Simulation summary

WZ indium phosphide was studied in DFT-r2SCAN, where its ΔE_f equals -0.37 eV atom⁻¹. Measurements on InP (F-43m) find a formation enthalpy of -88.7 kJ/mol (298 K).
Within WC, TaWMoP3 (space group Amm2, No. 38) (remark: doubtful: it includes the strain energy of another functional's geometry) is found to have a ΔE_f of -0.73 eV atom⁻¹.
IrSn4 (space group Ccce) was studied in PET-OMAD-S (machine-learned potential), where its ΔE_f equals -0.24 eV atom⁻¹.
SrYTiB2O7 (space group R3) was studied in SevenNet-0 (machine-learned potential), where its ΔE_f equals -2.86 eV atom⁻¹.
Within DFT (LDA), a sheet of W2Te3S (remark: doubtful: it includes the strain energy of another functional's geometry) is found to have a ΔE_f of -0.22 eV atom⁻¹.
SnSi3 (space group P3m1, No. 156) was studied in DFT-PBEsol, where its ΔE_f equals 0.14 eV atom⁻¹.
Within r2SCAN+D3(BJ), HfSSe (space group Cm) is found to have a ΔE_f of -1.73 eV atom⁻¹.
Within DFT-PBE, a sheet of ZrTaSnSe5S is found to have a ΔE_f of -0.83 eV atom⁻¹.
Within DFT-PBEsol, Ba3SnRu2O9 (space group P-3m1) is found to have a ΔE_f of -1.98 eV atom⁻¹.
Within DFT-r2SCAN, galena (lead sulfide) (remark: doubtful: it includes the strain energy of another functional's geometry) is found to have a ΔE_f of -0.67 eV atom⁻¹. When it is measured, the formation enthalpy is -100.4 kJ/mol (298 K).
Si2CGe (space group R3m) was studied in DFT-PBEsol (remark: doubtful: it includes the strain energy of another functional's geometry), where its ΔE_f equals 0.35 eV atom⁻¹.
Within DFT-PBE, ZnCd3SSeTe2 (space group Pmm2, No. 25) is found to have a ΔE_f of -0.52 eV atom⁻¹.
Within DFT-r2SCAN, TaMn2 (space group P63/mmc) (remark: doubtful: it includes the strain energy of another functional's geometry) is found to have a ΔE_f of 0.05 eV atom⁻¹. In experiments on it, the formation enthalpy is -43 kJ/mol, or -0.15 eV per atom (give or take 0.026, by direct synthesis calorimetry).
Within DFT-r2SCAN, Cd2HgTe3 (space group Pm, No. 6) is found to have a ΔE_f of -0.44 eV atom⁻¹.
Within revPBE, Ta2NbVO10 (space group Pm, No. 6) is found to have a ΔE_f of -2.50 eV atom⁻¹.
Within MACE-MPA-0+D3(BJ) (machine-learned potential), InGaSe2 (space group Cm) is found to have a ΔE_f of -0.55 eV atom⁻¹.
Zr4C3N (space group Pm-3m, No. 221) was studied in PW91, where its ΔE_f equals -1.21 eV atom⁻¹.
Within DFT-PBEsol, Sn2GeSi9 (space group Cm, No. 8) is found to have a ΔE_f of 0.09 eV atom⁻¹.
Within RPBE, Li8Na4Hg3Pb (space group Pm-3m, No. 221) (remark: doubtful: it includes the strain energy of another functional's geometry) is found to have a ΔE_f of -0.32 eV atom⁻¹.
ThGaSi (space group I-4m2, No. 119) was studied in MACE-MPA-0 (machine-learned potential), where its ΔE_f equals -0.65 eV atom⁻¹.
Within rev-vdW-DF2, an ultrathin sheet of AgBiPCl (space group R3m, No. 160) (1L) is found to have a ΔE_f of -0.09 eV atom⁻¹.
Within DFT-PBE, Cr3Si-type Mo3Al is found to have a ΔE_f of -0.24 eV atom⁻¹.
HfZr2SnO8 (space group P-1) was studied in DFT-PBE, where its ΔE_f equals -2.92 eV atom⁻¹.
Within PET-MAD-S 1.6 (machine-learned potential), strontium monosilicide (space group Cmcm, No. 63) is found to have a ΔE_f of -0.56 eV atom⁻¹. When it is measured, the formation enthalpy is -103.4 kJ/mol (powder, 298 K, Knudsen effusion mass spectrometry and weight loss).